Simulation summary

Calculations on Pb2SnV6O18 (space group R3m) with PBE+U yield an average volume per atom of 13.2 Å^3/atom. Calculations on LiTi3S6 (space group P-3m1) with DFT (LDA) (remark: doubtful: it includes the strain energy of another functional's geometry) yield an E<sub>form</sub> of -1.65 eV/atom. With SevenNet-0 (machine-learned potential), we obtain for YLuO<sub>3</sub> (space group R32) ((11-20) in-plane biaxial strain of +2%) a strain energy per atom of 7.320 meV atom⁻¹ and an average in-plane normal stress (+ tensile, − compressive) of 4.027 GPa. Calculations on GaB<sub>3</sub>N<sub>2</sub>P<sub>2</sub> (space group Pmm2) (pressurized to 4 GPa) with DFT (LDA) yield a CBM effective mass of 0.44 mₑ. Calculations on BaPbHf<sub>2</sub>O<sub>6</sub> (space group Amm2) with HSE06@PBE yield a calculated band gap of 5.14 eV. Calculations on K2Sn2CS (space group P3m1) with PET-MAD-S 1.6 (machine-learned potential) yield an E<sub>form</sub> of 0.03 eV/atom. Calculations on Ge<sub>3</sub>Si<sub>7</sub> (space group R3m) ((010) in-plane biaxial strain of -1.6%) with DFT-PBEsol yield a strain energy per atom of 6.575 meV atom⁻¹ and an average in-plane normal stress (+ tensile, − compressive) of -3.174 GPa. With DFT (LDA), we obtain for Nb<sub>3</sub>MoS<sub>7</sub>Se (space group P3m1) an average volume per atom of 18.4 Å^3/atom. With DFT-r2SCAN, we obtain for a sheet of Bi3SbTe6 (+2% uniaxial strain along a shortest lattice vector) a strain energy per atom of 1.998 meV atom⁻¹ and a uniaxial membrane stress (negative in compression) of 1.024 N/m. With DFT-PBE, we obtain for In<sub>2</sub>Te<sub>3</sub> (space group Imm2) (+2% [001] uniaxial strain) a lattice constant a of 4.449 Å, a unit-cell parameter b of 13.35 Å, a c-axis lattice parameter of 6.514 Å, a crystallographic density D<sub>x</sub> of 5.257 g/cm^3, a mean nearest-neighbour distance of 2.809 Å and a min. Te–1NN distance of 2.767 Å. Experiment gives unstrained In2Te3 (F-43m) a density of 5.78 g/cm³ (300 K). Calculations on W<sub>2</sub>MoO<sub>9</sub> (space group Cmmm) with revPBE (remark: doubtful: it includes the strain energy of another functional's geometry) yield an E<sub>form</sub> of -1.88 eV/atom. Calculations on KAuSeO<sub>6</sub> (space group P312) (pressurized to 12 GPa) with PBEsol+D3(BJ) yield a CBM effective mass of 2.43 mₑ. With DFT-PBEsol, we obtain for NiAs-type SnCu (space group P63/mmc) (at 9 GPa) an in-plane ρ<sub>0</sub> × λ (⊥ c) of 8.444 10⁻¹⁶ Ω m² and a c-axis resistivity–mean free path product of 10.36 10⁻¹⁶ Ω m². Calculations on CuGaSSe (space group P3m1) with DFT-r2SCAN yield an average volume per atom of 20.5 Å^3/atom. With CHGNet 0.3.0 (machine-learned potential), we obtain for SiSn (space group F-43m) (at 2 GPa) an enthalpy relative to the I-4m2 phase of -157.5 meV atom⁻¹. Calculations on TiN (space group Fm-3m) (keeping the ZrN lattice) with optB86b-vdW (remark: without LO-TO splitting) yield a highest-frequency Γ mode without LO–TO splitting of 263 cm⁻¹. Calculations on RhCuAl2 (space group P4/mmm) with DFT-r2SCAN yield an E<sub>form</sub> of -0.69 eV/atom. Calculations on AgAlS<sub>2</sub> (space group P3m1) (+1% [1-100] uniaxial strain) with DFT-PBEsol yield an average volume per atom of 18.0 Å^3/atom. In experiments on unstrained AgAlS2 (P3m1), the volume is 18.14 Å³/atom (diffraction). With DFT-PBE, we obtain for BaPtSb (space group P-6m2) (remark: doubtful) an average Fermi velocity of 4.247 10⁵ m/s. With DFT-r2SCAN, we obtain for high-pressure delta-V<sub>2</sub>O<sub>5</sub> an average volume per atom of 10.2 Å^3/atom. In experiments on V2O5 (Pmmn), the volume is 12.65 Å³/atom (diffraction). Calculations on Hg<sub>4</sub>ZnS<sub>5</sub> (space group R3m) ((10-10) in-plane biaxial strain of -0.8%) with PBE+D3 yield a strain energy per atom of 0.616 meV atom⁻¹ and an average in-plane normal stress (+ tensile, − compressive) of -0.498 GPa. Calculations on Sc5Al3N8 (space group R-3m) with DFT-PBEsol yield a CBM effective mass of 0.32 mₑ. Calculations on Eu<sub>2</sub>CdZn (space group P4/mmm) (pressurized to 3 GPa) with DFT-PBEsol yield an average volume per atom of 24.4 Å^3/atom. Calculations on WAg (space group Pm-3m) with DFT-r2SCAN yield an average volume per atom of 16.3 Å^3/atom.